According to vdW-DF, AlGa5N5Sb (P3m1) (remark: doubtful: it includes the strain energy of another functional's geometry) has a formation energy of -0.53 eV per atom. According to PBE+U, Fe3MnZn2O8 (C2/m) has a formation energy of -1.80 eV per atom. According to PBE, TiZrO4 (P-4m2) has a formation energy of -3.10 eV per atom. As measured, TiZrO4 (Pbcn) has a formation enthalpy of -2024.1 kJ/mol (298 K). At the LDA level, NbTaS5 (I4mm) shows a formation energy of -0.62 eV per atom. According to r2SCAN, LuAlLa2O6 (Pm) (remark: doubtful: it includes the strain energy of another functional's geometry) has a formation energy of -3.64 eV per atom. According to PBEsol, Sn4S5TeSe2 (Cm) has a formation energy of -0.36 eV per atom. At the PET-OMat-S (machine-learned potential) level, a 2D slab of CoPS4 shows a formation energy of -0.29 eV per atom. According to PET-OMAD-S (machine-learned potential), TiNbN (Pmn21) has a formation energy of -1.29 eV per atom. According to PET-MAD-S 1.6 (machine-learned potential), PdTe2 (P63/mmc) (remark: doubtful: it includes the strain energy of another functional's geometry) has a formation energy of -0.16 eV per atom. In the lab, PdTe2 (P-3m1) shows a formation enthalpy of -75.75 kJ/mol (298.15 K, solution calorimetry). At the PBE level, Zn5S4Te (I-4m2) shows a formation energy of -0.70 eV per atom. According to BLYP, rhombohedral perovskite NbKO3 (remark: doubtful: it includes the strain energy of another functional's geometry) has a formation energy of -2.55 eV per atom. In experiments on NbKO3 (orthorhombic perovskite, Amm2), the formation enthalpy is -1336 kJ/mol, or -2.769 eV/atom (powder, 298 K, oxide melt solution calorimetry with thermochemical cycle). At the PBE level, SnZrSe4 (P-4m2) (remark: doubtful: it includes the strain energy of another functional's geometry) shows a formation energy of -0.61 eV per atom. According to PBE+D3(BJ), Zn3HgCd2Se6 (P3m1) (remark: doubtful: it includes the strain energy of another functional's geometry) has a formation energy of -0.52 eV per atom. According to PBEsol, InBAl2N4 (Cm) has a formation energy of -0.78 eV per atom. According to RPBE+D3, HgPbSeTe (Pmm2) (remark: doubtful: it includes the strain energy of another functional's geometry) has a formation energy of -0.15 eV per atom. At the PBE level, Sn3Fe6Pr2 (Amm2) shows a formation energy of -0.11 eV per atom.